GeSi5N8 [Pm], +1% biaxial strain in the (010) plane
functional: DFT-PBEsol
strain energy per atom: 3.373 meV/atom
average in-plane stress (σxx + σyy)/2 (tensile > 0): 5.153 GPa

Ga3AsSb2 [Imm2], -0.5% uniaxial strain along [010]
functional: DFT-PBEsol
strain energy per atom: 0.191 meV/atom
uniaxial stress (tension positive): -0.442 GPa

hexagonal tungsten carbide, +3% biaxial strain in the (0001) plane
functional: DFT-PBE
density of states N(E) averaged over approximately EF ± 0.2 eV: 0.171 states/eV per atom
mean Fermi velocity ⟨vF⟩: 4.862 10⁵ m/s
strain energy per atom: 47.32 meV/atom
average in-plane stress (σxx + σyy)/2 (tensile > 0): 22.61 GPa

BiSbSe3, atomically thin sheet, +2.4% biaxial strain in its plane
functional: HSE03
remark: doubtful
electron affinity χ: 5.22 eV

2H-gallium antimonide
functional: DFT-PBEsol
Voigt–Reuss–Hill shear modulus: 30.16 GPa
Hill-averaged Young's modulus: 75.72 GPa
single-crystal elastic constant C11: 97.58 GPa
single-crystal elastic constant C12: 34.99 GPa
single-crystal elastic constant C13: 21.81 GPa
single-crystal elastic constant C33: 112.0 GPa
experimental value: GaSb (F-43m): shear modulus 34.2 GPa (isotropic average of measured elastic constants); GaSb (zincblende, F-43m): Young's modulus 88 GPa (isotropic polycrystal average)

FeMoPBi [P3m1], +3.38% shear strain between [0001] and [1-100]
functional: SCAN
net spin moment: 0.44 μ_B/atom

NiRu3Si4 [Pm], -3.6% biaxial strain in the (100) plane
functional: DFT-PBEsol
first-shell Ru bond distance (max.): 2.469 Å
lattice strain perpendicular to the (100) planes: 3.341 %

CSi7 [P-43m]
functional: PET-OMat-S (machine-learned potential)
Voigt–Reuss–Hill shear modulus: 64.85 GPa
Hill-averaged Young's modulus: 160.6 GPa
single-crystal elastic constant C11: 166.9 GPa
single-crystal elastic constant C12: 69.98 GPa
single-crystal elastic constant C44: 78.82 GPa
Poisson's ratio (Voigt–Reuss–Hill average): 0.238